{"compound": "tetragonal SrRhCoAs2", "space_group": "I-4m2, no. 119", "method": "PBEsol", "stiffness matrix element C33 [GPa]": 93.08, "stiffness matrix element C44 [GPa]": 34.12, "isotropic Poisson ratio (VRH)": 0.317, "aggregate compressional wave velocity VP [km s⁻¹]": 4.329, "polycrystalline transverse sound velocity [km s⁻¹]": 2.239, "θD from the mean sound velocity [K]": 282.7}
{"compound": "Hf4NbC2N3", "space_group": "I4mm", "method": "PBEsol", "stiffness matrix element C33 [GPa]": 600.7, "stiffness matrix element C44 [GPa]": 144.2, "isotropic Poisson ratio (VRH)": 0.233, "aggregate compressional wave velocity VP [km s⁻¹]": 6.433, "polycrystalline transverse sound velocity [km s⁻¹]": 3.796, "θD from the mean sound velocity [K]": 554.6}
{"compound": "tetragonal LaPt4", "space_group": "I4/mmm, no. 139", "method": "r²SCAN", "stiffness matrix element C33 [GPa]": 184.9, "stiffness matrix element C44 [GPa]": 4.56, "highest Gamma-point phonon wavenumber of the calculated cell [cm⁻¹]": 189.4, "isotropic Poisson ratio (VRH)": 0.465, "aggregate compressional wave velocity VP [km s⁻¹]": 3.307, "polycrystalline transverse sound velocity [km s⁻¹]": 0.850}
{"compound": "tetragonal Ta2WO6", "space_group": "P42/mnm, no. 136", "method": "PBEsol", "stiffness matrix element C33 [GPa]": 442.6, "stiffness matrix element C44 [GPa]": 115.0, "isotropic Poisson ratio (VRH)": 0.315}
{"compound": "rhombohedral CoPd2PtSe6", "space_group": "R-3, no. 148", "method": "PBEsol", "stiffness matrix element C33 [GPa]": 95.10, "stiffness matrix element C44 [GPa]": 27.15, "highest Gamma-point phonon wavenumber of the calculated cell [cm⁻¹]": 230.7, "excess enthalpy over a mechanical mixture of R-3 CoPd3Se6 and R-3 CoPt3Se6 [meV per atom]": 19.22, "isotropic Poisson ratio (VRH)": 0.341, "aggregate compressional wave velocity VP [km s⁻¹]": 3.766}
{"compound": "Cs2Rb2OAt2", "space_group": "I4/mmm", "method": "PBEsol", "stiffness matrix element C33 [GPa]": 19.75, "stiffness matrix element C44 [GPa]": 1.13, "isotropic Poisson ratio (VRH)": 0.335}
{"compound": "In3AlO6", "space_group": "P-6m2", "method": "PBEsol", "stiffness matrix element C33 [GPa]": 254.5, "stiffness matrix element C44 [GPa]": 72.44, "isotropic Poisson ratio (VRH)": 0.341, "aggregate compressional wave velocity VP [km s⁻¹]": 6.355, "polycrystalline transverse sound velocity [km s⁻¹]": 3.123, "θD from the mean sound velocity [K]": 453.2}
{"compound": "tetragonal LaAg2Al2", "space_group": "P4/nmm, no. 129", "method": "PBEsol", "stiffness matrix element C33 [GPa]": 106.7, "stiffness matrix element C44 [GPa]": 43.79, "isotropic Poisson ratio (VRH)": 0.336, "aggregate compressional wave velocity VP [km s⁻¹]": 4.433, "polycrystalline transverse sound velocity [km s⁻¹]": 2.203, "θD from the mean sound velocity [K]": 267.9}
{"compound": "rhombohedral KInSbH", "space_group": "R3m, no. 160", "method": "PBEsol", "stiffness matrix element C33 [GPa]": 32.77, "stiffness matrix element C44 [GPa]": 7.61, "isotropic Poisson ratio (VRH)": 0.273, "aggregate compressional wave velocity VP [km s⁻¹]": 3.122, "polycrystalline transverse sound velocity [km s⁻¹]": 1.745, "θD from the mean sound velocity [K]": 189.7}
{"compound": "tetragonal RhAu2Zn3", "space_group": "P4/mmm, no. 123", "method": "HSE06", "stiffness matrix element C33 [GPa]": 162.3, "stiffness matrix element C44 [GPa]": 58.65, "isotropic Poisson ratio (VRH)": 0.348, "aggregate compressional wave velocity VP [km s⁻¹]": 3.938, "polycrystalline transverse sound velocity [km s⁻¹]": 1.902, "θD from the mean sound velocity [K]": 257.7}
{"compound": "hexagonal Sc3Zn4Sn2", "space_group": "P-62m, no. 189", "method": "HSE06", "stiffness matrix element C33 [GPa]": 139.5, "stiffness matrix element C44 [GPa]": 72.45, "highest Gamma-point phonon wavenumber of the calculated cell [cm⁻¹]": 249.3, "isotropic Poisson ratio (VRH)": 0.226, "aggregate compressional wave velocity VP [km s⁻¹]": 5.044, "polycrystalline transverse sound velocity [km s⁻¹]": 3.001}
{"compound": "tetragonal WPtCu", "space_group": "P4/nmm, no. 129", "method": "PBEsol", "stiffness matrix element C33 [GPa]": 316.5, "stiffness matrix element C44 [GPa]": 115.4, "isotropic Poisson ratio (VRH)": 0.314, "aggregate compressional wave velocity VP [km s⁻¹]": 4.721, "polycrystalline transverse sound velocity [km s⁻¹]": 2.457, "θD from the mean sound velocity [K]": 339.6}
{"compound": "hexagonal ScPd2Sn", "space_group": "P63/mmc, no. 194", "method": "PBEsol", "stiffness matrix element C33 [GPa]": 191.3, "stiffness matrix element C44 [GPa]": 29.53, "isotropic Poisson ratio (VRH)": 0.352, "aggregate compressional wave velocity VP [km s⁻¹]": 4.728, "polycrystalline transverse sound velocity [km s⁻¹]": 2.261, "θD from the mean sound velocity [K]": 288.0, "experimental value": "ScPd2Sn (cubic L21 Heusler, Fm-3m): Debye temperature 277 K (ceramic, calorimetric, relaxation calorimetry)"}
{"compound": "V2Pt3", "space_group": "I4/mmm", "method": "PBEsol", "stiffness matrix element C33 [GPa]": 430.0, "stiffness matrix element C44 [GPa]": 138.0, "isotropic Poisson ratio (VRH)": 0.289, "aggregate compressional wave velocity VP [km s⁻¹]": 5.216, "polycrystalline transverse sound velocity [km s⁻¹]": 2.841, "θD from the mean sound velocity [K]": 391.3}
{"compound": "trigonal TiNb7Al4C4", "space_group": "P3m1, no. 156", "method": "PBEsol", "stiffness matrix element C33 [GPa]": 296.8, "stiffness matrix element C44 [GPa]": 141.7, "isotropic Poisson ratio (VRH)": 0.227}
{"compound": "shandite-type Pd3Tl2S2", "method": "PBEsol", "stiffness matrix element C33 [GPa]": 111.8, "stiffness matrix element C44 [GPa]": 19.77, "isotropic Poisson ratio (VRH)": 0.374, "aggregate compressional wave velocity VP [km s⁻¹]": 3.152, "polycrystalline transverse sound velocity [km s⁻¹]": 1.414, "θD from the mean sound velocity [K]": 176.7}
{"compound": "hexagonal ScZrSe3", "space_group": "P-6c2, no. 188", "method": "r²SCAN", "stiffness matrix element C33 [GPa]": 138.4, "stiffness matrix element C44 [GPa]": 42.00, "isotropic Poisson ratio (VRH)": 0.194, "aggregate compressional wave velocity VP [km s⁻¹]": 4.324, "polycrystalline transverse sound velocity [km s⁻¹]": 2.663, "θD from the mean sound velocity [K]": 301.8}
{"compound": "hexagonal Y3AgAl3Ge2", "space_group": "P-62m, no. 189", "method": "PBEsol", "stiffness matrix element C33 [GPa]": 164.0, "stiffness matrix element C44 [GPa]": 75.20, "isotropic Poisson ratio (VRH)": 0.256, "aggregate compressional wave velocity VP [km s⁻¹]": 5.302, "polycrystalline transverse sound velocity [km s⁻¹]": 3.035, "θD from the mean sound velocity [K]": 370.7}
{"compound": "tetragonal LaY3Ag2", "space_group": "P4/mmm, no. 123", "method": "PBEsol", "stiffness matrix element C33 [GPa]": 66.14, "stiffness matrix element C44 [GPa]": 36.02, "isotropic Poisson ratio (VRH)": 0.274, "aggregate compressional wave velocity VP [km s⁻¹]": 3.620, "polycrystalline transverse sound velocity [km s⁻¹]": 2.020, "θD from the mean sound velocity [K]": 225.3}
{"compound": "LaRu2Si2N", "space_group": "I4/mmm", "method": "HSE06", "stiffness matrix element C33 [GPa]": 278.4, "stiffness matrix element C44 [GPa]": 66.57, "isotropic Poisson ratio (VRH)": 0.334}
{"compound": "Sb4Te3SeBr4", "space_group": "P3m1", "method": "r²SCAN+D3(BJ)", "stiffness matrix element C33 [GPa]": 26.47, "stiffness matrix element C44 [GPa]": 9.89, "excess enthalpy over a mechanical mixture of P3m1 SbTeBr and P3m1 SbSeBr [meV per atom]": 3.050, "isotropic Poisson ratio (VRH)": 0.258}
{"compound": "hexagonal CrRu3", "space_group": "P63/mmc, no. 194", "method": "HSE06", "stiffness matrix element C33 [GPa]": 640.7, "stiffness matrix element C44 [GPa]": 184.9, "isotropic Poisson ratio (VRH)": 0.274, "aggregate compressional wave velocity VP [km s⁻¹]": 7.120, "polycrystalline transverse sound velocity [km s⁻¹]": 3.974, "θD from the mean sound velocity [K]": 563.8}
{"compound": "rhombohedral In2Ga5P3Sb4", "space_group": "R3m, no. 160", "method": "GAM", "stiffness matrix element C33 [GPa]": 102.0, "stiffness matrix element C44 [GPa]": 27.74, "isotropic Poisson ratio (VRH)": 0.224, "Vickers hardness HV from an empirical formula [GPa]": 4.688}
{"compound": "tetragonal Zr4NiCu", "space_group": "P4/mcc, no. 124", "method": "PBEsol", "stiffness matrix element C33 [GPa]": 160.7, "stiffness matrix element C44 [GPa]": 24.12, "isotropic Poisson ratio (VRH)": 0.409, "aggregate compressional wave velocity VP [km s⁻¹]": 4.553, "polycrystalline transverse sound velocity [km s⁻¹]": 1.784, "θD from the mean sound velocity [K]": 229.6}
{"compound": "TiNbNi2Zn2", "space_group": "P-3m1", "method": "PBEsol", "stiffness matrix element C33 [GPa]": 315.3, "stiffness matrix element C44 [GPa]": 54.68, "isotropic Poisson ratio (VRH)": 0.305, "aggregate compressional wave velocity VP [km s⁻¹]": 5.791, "polycrystalline transverse sound velocity [km s⁻¹]": 3.069, "θD from the mean sound velocity [K]": 432.8}
{"compound": "Hf2Ta3Nb2C7", "space_group": "I4mm", "method": "PBEsol", "stiffness matrix element C33 [GPa]": 697.9, "stiffness matrix element C44 [GPa]": 183.4, "isotropic Poisson ratio (VRH)": 0.213}
{"compound": "tetragonal La2RhNiB2N2", "space_group": "P-4m2, no. 115", "method": "PBEsol", "stiffness matrix element C33 [GPa]": 287.8, "stiffness matrix element C44 [GPa]": 71.39, "isotropic Poisson ratio (VRH)": 0.308}
{"compound": "tetragonal Ca2ZrPt3Ge4", "space_group": "P-4m2, no. 115", "method": "PBEsol", "stiffness matrix element C33 [GPa]": 170.5, "stiffness matrix element C44 [GPa]": 37.46, "isotropic Poisson ratio (VRH)": 0.367}
{"compound": "rhombohedral Zr2W2C3", "space_group": "R-3m, no. 166", "method": "PBEsol", "stiffness matrix element C33 [GPa]": 484.2, "stiffness matrix element C44 [GPa]": 123.4, "isotropic Poisson ratio (VRH)": 0.279, "aggregate compressional wave velocity VP [km s⁻¹]": 6.488, "polycrystalline transverse sound velocity [km s⁻¹]": 3.593, "θD from the mean sound velocity [K]": 514.6}
{"compound": "AgSO4", "space_group": "I-4", "method": "LDA", "stiffness matrix element C33 [GPa]": 30.38, "stiffness matrix element C44 [GPa]": 20.88, "isotropic Poisson ratio (VRH)": 0.241, "aggregate compressional wave velocity VP [km s⁻¹]": 3.759, "polycrystalline transverse sound velocity [km s⁻¹]": 2.195, "θD from the mean sound velocity [K]": 309.9}
{"compound": "tetragonal lithium thiophosphate", "space_group": "I-42m, no. 121", "method": "PBEsol", "stiffness matrix element C33 [GPa]": 39.67, "stiffness matrix element C44 [GPa]": 19.28, "isotropic Poisson ratio (VRH)": 0.340, "aggregate compressional wave velocity VP [km s⁻¹]": 5.139, "polycrystalline transverse sound velocity [km s⁻¹]": 2.533, "θD from the mean sound velocity [K]": 316.6}
{"compound": "MgHfZn", "space_group": "P4/nmm", "method": "BEEF-vdW", "stiffness matrix element C33 [GPa]": 83.00, "stiffness matrix element C44 [GPa]": 65.62, "isotropic Poisson ratio (VRH)": 0.254, "aggregate compressional wave velocity VP [km s⁻¹]": 3.948, "polycrystalline transverse sound velocity [km s⁻¹]": 2.269, "θD from the mean sound velocity [K]": 278.1}